Computed values

formula	space group	system	theory	remark	result	experiment
CuGeLiMgSTe3	P1	-	DFT-LDA	-	heat of formation -0.50 eV atom⁻¹	-
KTlHg2Sb2	P-3m1	-	vdW-DF2	-	heat of formation -0.11 eV atom⁻¹	-
intermetallic RuNi2Pt2Pd	P4/mmm	+2% (001) biaxial strain, out-of-plane dimension fixed	SCAN+rVV10	doubtful	magnetic moment per atom 0.31 μ_B/atom	-
ZrS3 (zirconium sulfide)	P21/m	under uniaxial strain of -0.75% in the [001] direction	rev-vdW-DF2	-	directionally averaged hole effective mass (harmonic mean) 0.681 m_e; E_strain 0.229 meV/atom; stress along the uniaxial loading direction (positive for tension) -0.351 GPa	unstrained ZrS3 (P21/m): hole mass = 0.87 m_e (along b, nano-ARPES)
CoN2O8Sr2	C2/m	-	optPBE-vdW	doubtful: it includes the strain energy of another functional's geometry	heat of formation -1.25 eV atom⁻¹	-
Cu2GeHgS2Te2	Fmm2	-	PET-OMAD-S (machine-learned potential)	-	lowest ω_opt(Γ) (< 0 if imaginary) 21.03 1/cm	-
C6I2N4S2	P21/c	P = 6 GPa	HSE06+D3	-	a 3.653 angstrom; lattice constant b 7.141 angstrom; unit-cell edge length c 15.62 angstrom; crystallographic density D_x 3.708 g cm⁻³; mean nearest-neighbour (NN) spacing 1.482 angstrom; mean distance between the I site and its first-shell neighbors 2.035 angstrom	-
Zr3CuP	Cmcm	-	vdW-DF-C09	-	calculated E_g 0.00 eV	-
intermetallic W2CoAl3	R-3m	(0001) in-plane biaxial strain of +1.5%	PET-OMAD-S (machine-learned potential)	-	atomic volume 13.7 A^3/atom	-
ordered PbS0.25Se0.5Te0.25	Imma	Imma ordering, 46% unlike pairs	GFN1-xTB (tight binding)	-	atomic volume 26.3 A^3/atom	-
Pt2NiSi3 (platinum nickel silicide)	R3m	(11-20) in-plane biaxial strain of -2%	GGA-PBEsol	-	electronic density of states near the Fermi level (within about 0.2 eV) 0.423 states/eV per atom; E_strain 5.971 meV/atom; average of the two in-plane principal stresses (tension taken as positive) -3.202 GPa	-
CaSF	C2/m	-	r²SCAN	-	Hill-averaged shear modulus G_H 21.87 GPa; Young's modulus E in the Hill approximation 57.65 GPa; Poisson's ratio (Hill) 0.318; longitudinal acoustic velocity (polycrystalline average) 5.513 km s⁻¹; transverse wave speed c_T in a polycrystalline solid 2.848 km s⁻¹	-
C7H3F2As	P21/m	-	DFT-LDA	doubtful: it includes the strain energy of another functional's geometry	heat of formation -0.08 eV atom⁻¹	-
ordered Hg0.4Cd0.6S0.2Se0.8	R3m	-	GGA-PBEsol	-	atomic volume 27.8 A^3/atom	-
Xe	Im-3m	-	SCAN+rVV10	-	atomic volume 58.3 A^3/atom	-
GeSb4Se7	P-3m1	-	BEEF-vdW	-	heat of formation -0.26 eV atom⁻¹	-
I2OPb3Se	Cm	-	SevenNet-0 (machine-learned potential)	-	atomic volume 35.3 A^3/atom	-
Ru3Ni7	C2/m	on the lattice of Fe3Ni7	r²SCAN	doubtful: a control may not isolate what it is meant to, or may not be quite as described	mean nearest-neighbour (NN) spacing 2.458 angstrom; mean distance d_avg of the 12 nearest atoms from the Ru site 2.493 angstrom	-
BeS4Te2Zn5	P3m1	-	r²SCAN	-	directionally averaged hole effective mass (harmonic mean) 0.330 m_e	-
rutile O2Sn	-	-	WC	-	directionally averaged hole effective mass (harmonic mean) 1.391 m_e	-
ScInO3 (scandium indium oxide)	P2/m	-	BLYP	doubtful: it includes the strain energy of another functional's geometry	heat of formation -2.47 eV atom⁻¹	-
intermetallic NbAg4	C2/m	-	PET-OMat-S (machine-learned potential)	-	Debye temperature from elastic wave velocities 214.8 K	-
intermetallic Ba2SrAg3In9	Fmm2	-	r²SCAN	-	calculated E_g 0.00 eV	-
TiMo2SSe5	P3m1	-	rSCAN	-	calculated E_g 0.00 eV	-